Simulation summary

Sr2NbSnO6 (space group P4/mmm) (at 12 GPa) was studied in rev-vdW-DF2, where its calculated E_gap equals 0.0 eV. PbBi6Te10 (space group R-3m) (-1.5% biaxial strain in the (0001) plane) was studied in GFN1-xTB (tight binding), where its atomic volume equals 30 Å^3/atom. As measured, unstrained PbBi6Te10 (R-3m) has a volume of 33.75 Å³/atom (diffraction). WTaCSi (space group R3m) was studied in rSCAN (remark: doubtful: it includes the strain energy of another functional's geometry), where its enthalpy of formation equals -0.1 eV per atom. Within DFT (PBE), BaSb2O6 (space group P-31m) is found to have a calculated direct band gap of 3.049 eV. Sn2Ba3 (space group P43212) (-1% uniaxial strain along [001]) was studied in mBJ, where its hole eff. mass (directional harmonic avg.) equals 0.875 m_e. GaAl3In4S12 (space group R3) was studied in DFT (PBE), where its D_calc equals 4.100 g/cc, its mean nearest-neighbor separation equals 2.445 angstrom, its lattice parameter along the a axis equals 6.389 angstrom, its length of lattice vector c equals 34.19 angstrom and its average of the 4 shortest interatomic distances from the S site equals 2.559 angstrom. Nb3VSe8 (space group P3m1) (+2.25% shear strain between [0001] and [1-100]) was studied in PBE+D3(BJ), where its magnetization M equals 0.1 μ_B/atom. Within DFT (LDA), Heusler AuCuZn2 (space group Fm-3m) (+2% uniaxial strain along [111]) is found to have a N(E) within ~0.2 eV of E_F of 0.248 states/eV per atom and a Fermi velocity averaged over the Fermi surface of 13.46 10⁵ m/s. SnZrSr2O6 (space group I4/m) (+2% biaxial strain in the (110) plane) was studied in PBE+SOC, where its calculated direct band gap equals 3.955 eV. K5Cl3Br2 (space group Immm) was studied in optB88-vdW, where its enthalpy of formation equals -2.3 eV per atom. Within DFT (PBE), GaMnCu2Se4 (space group I-4) (-0.8% biaxial strain in the (001) plane) is found to have a N(E) within ~0.2 eV of E_F of 0.338 states/eV per atom, a DOS spin polarization near E_F of 99.44 %, a maximum local spin moment of 3.921 μB, an E_strained − E_unstrained of 0.512 meV/atom and a mean in-plane normal stress in the tension-positive convention of -0.469 GPa. Within DFT (LDA), InN (space group P-6m2) is found to have a N(E) within ~0.2 eV of E_F of 0.162 states/eV per atom, a Fermi velocity averaged over the Fermi surface of 4.122 10⁵ m/s and a total energy per atom referenced to the wurtzite (B4) structure of 556.1 meV/atom.